* HfAl2 (Fd-3m, #227): DFT-PBE density 7.412 g/cm³, mean distance to the nearest neighbour 2.793 Å, lattice constant a 7.469 Å, mean distance from the Hf site to its 16 nearest neighbours 3.131 Å; vs experiment: HfAl2 (P63/mmc): density 7.532 g/cm³ (X-ray)
* beta-Y2Si2O7 (C2/m): SCAN calculated band gap 5.36 eV
* Co3NiSi8 (R-3m), -3% biaxial strain in the (0001) plane: MACE-MPA-0 (machine-learned potential) energy relative to the unstrained cell 26.80 meV/atom, mean in-plane stress, positive in tension -10.72 GPa
* GaBN2 (Pmm2): PBE0@PBE calculated band gap 4.11 eV
* Sc2In2AlN5 (C2/m), +1.5% uniaxial strain along [010]: DFT-PBE (remark: doubtful) hole mass (harmonic mean over directions) 0.727 m_e
* rock salt ZrN: DFT-PBE volume 12.2 Å³ per atom; vs experiment: volume 11.99 Å³/atom (diffraction)
* ordered NiGe0.25Si0.75 (Pm, #6): r2SCAN+rVV10 (remark: doubtful: it includes the strain energy of another functional's geometry) formation energy -0.43 eV per atom
* NaCl-type AgCl, +0.5% (001) biaxial strain: GFN1-xTB (tight binding) electron effective mass 0.75 electron masses; vs experiment: unstrained AgCl (Fm-3m): electron mass 0.43 m_e
* LaGe2 (P-3m1, #164): DFT-PBEsol density 6.790 g/cm³, mean distance to the nearest neighbour 2.750 Å, lattice constant a 4.352 Å, lattice constant c 4.236 Å, mean distance from the La site to its 6 nearest neighbours 3.164 Å; vs experiment: LaGe2 (α-ThSi2 type, I41/amd): density 7.059 g/cm³ (pycnometric)
* CaMn2PbO6 (Amm2, #38): DFT-r2SCAN largest spin moment on one atom 2.860 μB
* In2SbCl (Pmn2_1, #31): HSE06@PBE calculated band gap 0.48 eV
* Cd2Sn4S3Se3 (P2/m, #10): DFT-PBEsol shortest distance from Se to its first shell of neighbours 2.741 Å, longest distance from Se to its first shell of neighbours 2.983 Å
* Al4NPAs2 (I-4, #82): GFN1-xTB (tight binding) volume 18.6 Å³ per atom
* diamond (C), +0.5% (001) biaxial strain: Tersoff (force field) energy relative to the unstrained cell 1.037 meV/atom, mean in-plane stress, positive in tension 5.808 GPa
* AlAs, -3% [111] uniaxial strain: r2SCAN+D4 volume 22.2 Å³ per atom; vs experiment: unstrained AlAs (F-43m): volume 22.67 Å³/atom (diffraction)
* ZrTa3Si4C8 (I-4m2, #119): PET-OMAD-S (machine-learned potential) formation energy 0.10 eV per atom
* Nb2CO2, free-standing 2D crystal, under an in-plane biaxial strain of -2%: DFT-r2SCAN density of states within about 0.2 eV of the Fermi level 0.196 states/eV per atom, energy relative to the unstrained cell 17.95 meV/atom, mean in-plane stress, positive in tension -8.639 N/m
* SnCdO2 (P4mm, #99): PBE+D3(BJ) volume 16.7 Å³ per atom
* ordered Zr0.5Hf0.5O2 (P-4m2, #115): HSE06@PBE calculated band gap 6.27 eV
* Ba2LaNbO6 (C2/m, #12), -1.6% (010) biaxial strain: mBJ calculated smallest direct gap 4.182 eV
* HfNbN2 (P-6m2, #187): SevenNet-0 (machine-learned potential) volume 11.3 Å³ per atom
* In2AlPSb2 (P3m1): PET-OMAD-S (machine-learned potential) elastic constant C44 21.43 GPa, Poisson's ratio (Hill average) 0.293, Vickers hardness (empirical estimate) 3.645 GPa, longitudinal speed of sound in a polycrystal 4.066 km/s, transverse speed of sound in a polycrystal 2.201 km/s, elastic Debye temperature 236.7 K
* PbSc2ZrO6 (I-42m, #121): MACE-MPA-0 (machine-learned potential) volume 12.9 Å³ per atom
* HfWO4 (C2/m, #12): MACE-MPA-0 (machine-learned potential) (remark: doubtful: it relaxed to a cell whose proportions differ from the given one's by over 8%) bulk modulus 143 GPa
* LiNbS2 (P3m1, #156): DFT-PBE density of states within about 0.4 eV of the Fermi level 0.336 states/eV per atom
* Tl6SiGeF14 (Cmmm), at 4.5 GPa: DFT-PBEsol (remark: doubtful) electron effective mass 0.47 electron masses
* CdHg2S3 (Cm, #8): PBEsol0 calculated band gap 1.46 eV
* SrGa2ZrO6 (R32, #155): DFT-PBE calculated smallest direct gap 3.314 eV
* CaPt3O6 (Cmmm, #65): rev-vdW-DF2 (remark: doubtful: it includes the strain energy of another functional's geometry) formation energy -1.25 eV per atom
* ThAu2Al2 (P4/nmm, #129): DFT-PBEsol bulk modulus 127 GPa
* WMo2SnSe8 (P-6m2, #187), constrained to the WMo2VSe8 lattice: DFT-PBEsol density of states within about 0.4 eV of the Fermi level 0.192 states/eV per atom
* SnGe4C (P3m1, #156): DFT-PBEsol density of states within about 0.2 eV of the Fermi level 0.194 states/eV per atom